First-principles data

We ran DFT (PBEsol) on CaI<sub>2</sub> in Pnnm, no. 58 (-0.8% [010] uniaxial strain) and found that its longest I bond length in the first coordination shell is 3.120 Å and its mean strain normal to the load axis is 0.331 %.
When Gd2Zn2P3 in C2/m is calculated with PBE+U, the net magnetic moment μ is 2.12 μ_B/atom.
We ran PET-MAD-S 1.6 (machine-learned potential) on Ti<sub>2</sub>WMoC<sub>4</sub> in C2/m, no. 12 (+3% (001) biaxial strain) and found that its energy difference ΔE with respect to the unstrained lattice is 28.42 meV/atom and its half-trace of the in-plane stress tensor (compression negative) is 14.43 GPa.
We ran r²SCAN+rVV10 on AlN in P-6m2, no. 187 and found that its softest optical mode frequency at q = 0 (negative if unstable) is -246.5 cm^-1.
When Bi<sub>2</sub>Mn<sub>2</sub>O<sub>3</sub>Se<sub>2</sub> in I4/mmm, no. 139 (+1% [100] uniaxial strain) is calculated with DFT (PBE) (remark: not the ground state), the DOS near E<sub>F</sub> (about ±0.2 eV) is 0.326 states/eV per atom, the DOS spin polarization near E<sub>F</sub> is -1.15 %, the largest single-site spin moment (m<sub>max</sub>) is 3.507 Bohr magnetons, the energy difference ΔE with respect to the unstrained lattice is 0.462 meV/atom and the tension-positive uniaxial stress is 0.876 GPa.
We ran rigid-ion Morse (force field) on MgZn<sub>4</sub>O<sub>5</sub> in C2/m, no. 12 (-1.5% (001) biaxial strain) and found that its mean atomic volume is 9.0 Å^3/atom.
When β-Ti is calculated with EAM (force field) (remark: doubtful: the cell is unstable against strain in DFT), the Voigt–Reuss–Hill shear modulus is 30.45 GPa, the Young's modulus E in the Hill approximation is 83.82 GPa, the elastic constant C<sub>11</sub> is 120.1 GPa, the elastic constant C<sub>12</sub> is 109.2 GPa, the elastic constant C<sub>44</sub> is 77.31 GPa and the Poisson's ratio (Hill) is 0.376. In experiments on it, the shear modulus is 15.3 GPa (β (bcc), 1273 K, average computed from measured single-crystal constants). In experiments on Ti (P63/mmc), the Young's modulus is 110 GPa (annealed) and the Poisson's ratio is 0.35 (298 K).
We ran DFT (PBEsol) on Y3Sc3FeSb2 in Amm2 and found that its mean atomic volume is 23.5 Å^3/atom.
We ran DFT (PBE) on Zr<sub>6</sub>Co<sub>16</sub>Ge<sub>7</sub> in Fm-3m, no. 225 and found that its largest single-site spin moment (m<sub>max</sub>) is 0.000 Bohr magnetons.
We ran DFT (PBE) on zinc-blende GaP in F-43m and found that its Poisson's ratio (Hill) is 0.228, its Vickers hardness (empirical model) is 7.665 GPa, its polycrystalline P-wave velocity is 6.007 km s⁻¹, its isotropic aggregate V<sub>S</sub> is 3.564 km s⁻¹ and its Θ<sub>D</sub> (elastic) is 426.5 K. In experiments on GaP (F-43m), the Poisson's ratio is 0.244 (isotropic average of measured elastic constants), the Knoop hardness is 945 kgf/mm² (300 K), the longitudinal speed of sound is 6.32 km/s (298 K), the transverse speed of sound is 3.75 km/s and the Debye temperature is 445 K (zincblende).
We ran DFT (PBE) on NiAs-type MoN in P6<sub>3</sub>/mmc, no. 194 and found that its mean atomic volume is 10.0 Å^3/atom. In experiments on MoN (P63mc), the volume is 10.01 Å³/atom (diffraction).
When RbCuTiN2 in P-4m2 (+0.8% biaxial strain in the (110) plane) is calculated with DFT (PBEsol), the energy difference ΔE with respect to the unstrained lattice is 1.096 meV/atom and the half-trace of the in-plane stress tensor (compression negative) is 1.449 GPa.